First-principles data

We ran DFT-HSE06 on SrAg2SiTe4 (No. 23) and found that its calculated minimum direct band gap is 0.332 eV and its harmonic mean of the directional hole effective masses is 0.256 m₀.
We ran HSE06+D3(BJ) on C7Br9N (Fdd2) and found that its calculated minimum direct band gap is 4.024 eV.
We ran B3LYP on Ce2HfO6 (No. 164) (under uniaxial strain of -2% in the [0001] direction) and found that its calculated minimum direct band gap is 3.482 eV.
When ordered Sr0.8Ca0.2O (No. 87) is calculated with DFT-HSE06, the calculated minimum direct band gap is 4.976 eV.
We ran DFT-HSE06 on Ti3Ni3Ge2Si (No. 44) and found that its calculated minimum direct band gap is 1.119 eV.
When BaNb2O6 (Pmma) (+1.6% biaxial strain in the (010) plane) is calculated with MS2, the calculated minimum direct band gap is 2.627 eV. When unstrained BaNb2O6 (C2221) is measured, the band gap is 3.77 eV (powder, diffuse reflectance).
When LiAgAl2Sn2Se8 (Imm2) (+0.5% uniaxial strain along [001]) is calculated with HSE12s, the calculated minimum direct band gap is 0.895 eV and the median photon energy hν for optical transitions is 5.352 eV.
We ran DFT-PBEsol on Bi2GeO5 (No. 36) (biaxial ε_∥ = +2%, (100) plane) and found that its calculated minimum direct band gap is 2.334 eV. Experiment gives Bi2GeO5 (orthorhombic, Cmc21) an optical gap of 3.35 eV (powder, nanostructure, from absorption edge near 370 nm, nanosheet microflowers, UV-vis diffuse reflectance).